At the r2SCAN level, URh2Si2 (I4/mmm) shows a V/N of 16.4 Å³/atom. When it is measured, the volume is 15.94 Å³/atom (diffraction).
According to r2SCAN, IrPtBe2 (Fm-3m) has a V/N of 11.0 Å³/atom.
At the vdW-DF3-opt2 level, KSbO3 (R-3) shows a V/N of 15.5 Å³/atom. In experiments on it, the volume is 15.11 Å³/atom (diffraction).
At the r²SCAN+rVV10 level, Na2PdCl4 (P21/c) shows a V/N of 22.3 Å³/atom. When Na2PdCl4 (P4/ncc) is measured, the volume is 24.56 Å³/atom (diffraction).
At the r²SCAN+rVV10 level, SrBNCl2 (P3m1) shows a V/N of 21.8 Å³/atom.
According to r2SCAN, rock-salt ScP (Fm-3m) has a V/N of 18.8 Å³/atom. In experiments on it, the volume is 18.74 Å³/atom (diffraction).
At the r²SCAN+rVV10 level, SrPo(BO3)2 (R-3) shows a V/N of 13.0 Å³/atom.
At the r2SCAN level, Ca2H2Te (P-3m1) shows a V/N of 21.3 Å³/atom.
According to r2SCAN, GdCoGa2 (Cmmm) has a V/N of 18.2 Å³/atom.
According to r2SCAN, CaPdSb (F-43m) has a V/N of 24.2 Å³/atom.
At the r2SCAN level, AcRuGe (I4_1md) shows a V/N of 24.0 Å³/atom.
According to r2SCAN, K8(O2)(PO4)2 (C2/m) has a V/N of 17.5 Å³/atom.
According to r2SCAN, Ca2YPt (P2_1/c) has a V/N of 30.9 Å³/atom.
According to r²SCAN+rVV10, MnI2 (P-3m1) has a V/N of 33.4 Å³/atom.
At the r2SCAN level, Na2ZrS3 (C2/m) shows a V/N of 21.0 Å³/atom.
According to r²SCAN+rVV10, Ba3ScPo2Se3 (P6_3/mcm) has a V/N of 32.7 Å³/atom.
According to LDA, AlRh5V6O24 (C2/m) has a V/N of 11.4 Å³/atom.
At the r²SCAN+rVV10 level, ZrSiO4 (I4_1/amd) shows a V/N of 10.9 Å³/atom. When ZrSiO4 (I41/amd) is measured, the volume is 10.88 Å³/atom (diffraction).
At the r2SCAN level, LaRh3Be (Pm-3m) shows a V/N of 16.1 Å³/atom.
At the r2SCAN level, Y2Be2SiO7 (P-42_1m) shows a V/N of 10.5 Å³/atom. When it is measured, the volume is 10.50 Å³/atom (diffraction).
According to r2SCAN, ReNi2P3 (P-6m2) has a V/N of 13.0 Å³/atom.
According to r2SCAN, Ba3CaTb8Pd4O20 (I4) has a V/N of 13.9 Å³/atom.
At the r2SCAN level, CsLi3O2 (P6_3/mmc) shows a V/N of 14.6 Å³/atom.
According to r2SCAN, YInO2 (R-3m) has a V/N of 16.6 Å³/atom.